{"formula": "orthorhombic Zr₂Zn₂In", "sg": "Cmmm, no. 65", "xc": "r²SCAN", "calculated energy band gap [eV]": 0.00}
{"formula": "orthorhombic ordered Mg₀.₅Zn₀.₅O", "sg": "Pmc2₁, no. 26", "measured": "Mg0.5Zn0.5O (alloy, P63mc): band gap 4.5 eV (film)", "xc": "r²SCAN + SOC", "r²SCAN energy gap with spin-orbit interaction [eV]": 2.66}
{"formula": "monoclinic Zr₃Cu₂Ga₄", "sg": "C2/m, no. 12", "xc": "r²SCAN", "Zr 4d orbital occupancy per atom": 3.1, "mean energy of the filled zirconium 4d states measured from the Fermi level [eV]": -1.97, "Cu 3d orbital occupancy per atom": 9.6, "mean energy of the filled copper 3d states measured from the Fermi level [eV]": -3.41, "Ga 4s orbital occupancy per atom": 1.1, "mean energy of the filled gallium 4s states measured from the Fermi level [eV]": -6.98}
{"formula": "hexagonal TiVCAs", "sg": "P6̄m2, no. 187", "xc": "r²SCAN", "DOS at EF [per eV per atom]": 0.33}
{"formula": "triclinic FeV(PO₄)₂F₂", "sg": "P1̄, no. 2", "xc": "r²SCAN+U", "effective mass of electrons [m_0]": 4.50}
{"formula": "tetragonal Gd₂W₂O₇", "sg": "I4₁/a, no. 88", "xc": "r²SCAN+U", "enthalpy of formation [eV/atom]": -2.89}
{"formula": "triclinic NH₄Li(NH₃)₄PNH₂S₃·NH₃", "sg": "P1̄, no. 2", "xc": "r²SCAN+rVV10", "bulk modulus [GPa]": 15}
{"formula": "monoclinic K₂ReBr₄F₂", "sg": "C2/m, no. 12", "xc": "r²SCAN+rVV10", "size of the spin moment per rhenium atom with spin-orbit interaction included [Bohr magnetons]": 1.34}